Calculated properties

formula & space group & case & measured & method & remark & result \\
\hline
C4H20B4Cl2N2O6 & P-1, #2 & at a pressure of 3 GPa & - & HISS+SOC & doubtful & electron effective mass 7.68 electron masses \\
Co4Ni4N & I4/mmm & +3.6% uniaxial strain along [001] & - & PBEsol & - & magnetic moment 0.84 μB per atom \\
crystalline borazine (BNH2) & - & at a pressure of 1.5 GPa & - & r²SCAN+D4 & - & electron effective mass 1.42 electron masses \\
In2BP2As & Cm, #8 & - & - & MS0 & doubtful: it includes the strain energy of another functional's geometry & formation energy -0.06 eV per atom \\
Ba2MnB2O6 & C2/m, #12 & in the ferromagnetic phase & - & HSE06 & - & magnetic moment 0.45 μB per atom \\
V2CoNi2Si4 & P3m1 & - & - & SCAN & doubtful: it includes the strain energy of another functional's geometry & formation energy -0.22 eV per atom \\
beta-InSe & P63/mmc, #194 & strained +1.12% in shear between [11-20] and [1-100] & InSe (P63/mmc): band gap = 1.34 eV (as the energy of the lowest free exciton, at 17 K, by optical absorption, on a single crystal) & vdW-DF3-opt1 & - & calculated band gap 0.41 eV \\
Sb2Se2Te & R-3m, #166 & +2% strain applied along the [11-20] axis & - & rVV10 & doubtful: the gap is so narrow that the bands may be crossed or inverted & calculated band gap 0.09 eV \\